First-principles data

Q: What does PET-OMat-S (machine-learned potential) give for rock-salt LiCl [Fm-3m, No. 225]?
A: The average volume per atom is 17 Å^3/atom.
As measured, it has a volume of 17.00 Å³/atom (diffraction).

Q: What does PBEsol give for Co3 Ir1 Ti2 [R-3m, No. 166]?
A: The average volume per atom is 13 Å^3/atom.

Task: estimate the PET-OMat-S (machine-learned potential) result for Ag2 Ga1 In2 Sn3 [C222, No. 21] (+1% equibiaxial strain in (100)) (remark: doubtful: it relaxed to a cell whose proportions differ from the given one's by over 8%).
Answer: average volume per atom 24 Å^3/atom

Task: estimate the PET-MAD-S 1.6 (machine-learned potential) result for TcPt3O6 [Cmmm] (+1.5% biaxial strain in the (010) plane) (remark: doubtful: it relaxed to a cell whose proportions differ from the given one's by over 8%).
Answer: average volume per atom 11 Å^3/atom

Task: estimate the r²SCAN result for zinc-blende CdSe [F-43m] (+0.8% biaxial strain in the (110) plane).
Answer: average volume per atom 29 Å^3/atom
In experiments on unstrained CdSe (P63mc), the volume is 28.05 Å³/atom (diffraction).

Task: estimate the MEAM (force field) result for Fe3 Ni2 [P4/mmm, No. 123].
Answer: average volume per atom 12 Å^3/atom

Q: What does MS-B86bl give for Al1 Pt1 Ti1 [P6_3/mmc, No. 194]?
A: The average volume per atom is 15 Å^3/atom.

Task: estimate the HSE06 result for SrCaSnPbTe4 [P2/m] (+3% uniaxial strain along [010]).
Answer: average volume per atom 35 Å^3/atom

Task: estimate the PBEsol result for C1 Ge1 Sn8 [R3m, No. 160] (under 1.5 GPa pressure).
Answer: average volume per atom 29 Å^3/atom

Task: estimate the TM result for Cd3 Pb1 S3 Se1 [P4/mmm, No. 123].
Answer: average volume per atom 22 Å^3/atom

Task: estimate the r²SCAN+rVV10+SOC result for Cu3 P2 Sc1 [P-3m1, No. 164].
Answer: average volume per atom 14 Å^3/atom

Task: estimate the EAM (force field) result for Mg2 Ni1 [Fm-3m, No. 225].
Answer: average volume per atom 22 Å^3/atom
Experimentally, Mg2 Ni1 (P6222) has a volume of 17.25 Å³/atom (diffraction).

Q: What does r²SCAN give for As2 Be1 C1 [I-42d, No. 122]?
A: The average volume per atom is 15 Å^3/atom.

Task: estimate the rVV10 result for CH4 [I-43m, No. 217] (under 1.5 GPa pressure) (remark: doubtful: two programs disagree under rVV10).
Answer: average volume per atom 8 Å^3/atom

Q: What does rVV10 give for C4H9N5 [C2/c, No. 15]?
A: The average volume per atom is 9 Å^3/atom.
When it is measured, the volume is 8.69 Å³/atom (150 K, diffraction).

Q: What does PBEsol give for Bi2 Cs1 Na1 O12 Ti4 [Amm2, No. 38] (-1% equibiaxial strain in (001))?
A: The average volume per atom is 14 Å^3/atom.

Task: estimate the PBEsol result for Al1 As1 Ga1 P1 [Pmm2, No. 25] (-3% equibiaxial strain in (001)).
Answer: average volume per atom 21 Å^3/atom

Task: estimate the MEAM (force field) result for TiPd2 [I4/mmm].
Answer: average volume per atom 15 Å^3/atom

Q: What does r²SCAN give for Ba2 Ir1 O6 Zn1 [Fm-3m, No. 225]?
A: The average volume per atom is 13 Å^3/atom.

Task: estimate the LDA result for As2 Po3 [R-3m, No. 166].
Answer: average volume per atom 29 Å^3/atom

Task: estimate the r²SCAN result for Ca4P2HBr [R-3m].
Answer: average volume per atom 25 Å^3/atom

Q: What does MEAM (force field) give for Co1 Fe5 Mn1 Ni1 [Immm, No. 71] (+3% equibiaxial strain in (001))?
A: The average volume per atom is 12 Å^3/atom.

Task: estimate the PBEsol result for Al5 Co2 Ta1 [I4/mmm, No. 139] (under 1.5 GPa pressure).
Answer: average volume per atom 13 Å^3/atom

Q: What does r²SCAN give for F3 Lu1 [P6_3/mmc, No. 194]?
A: The average volume per atom is 11 Å^3/atom.